First-principles data

Compound  Symmetry  Functional  Phonon-corrected volume V at 300 K from the r2SCAN meta-GGA [A^3/atom]  observed
L12 MnNi3  Pm-3m  r2SCAN, at 300 K with vibrations  11.31  volume = 11.60 Å³/atom (diffraction)
YNiGe  #62  r2SCAN, at 300 K with vibrations  17.85  -
fergusonite YNbO4  -  r2SCAN, at 300 K with vibrations  12.46  volume = 12.36 Å³/atom (diffraction)
SmCuIn2  #63  r2SCAN, at 300 K with vibrations  22.29  -
FeCo3  Fm-3m  r2SCAN, at 300 K with vibrations  11.28  -
TiTa3B8  P6/mmm  r2SCAN, at 300 K with vibrations  9.06  -
Ba2YMn3O7  #47  r2SCAN, at 300 K with vibrations  13.85  -
Dy3SnSe2  #71  r2SCAN+rVV10, at 300 K with vibrations  25.76  -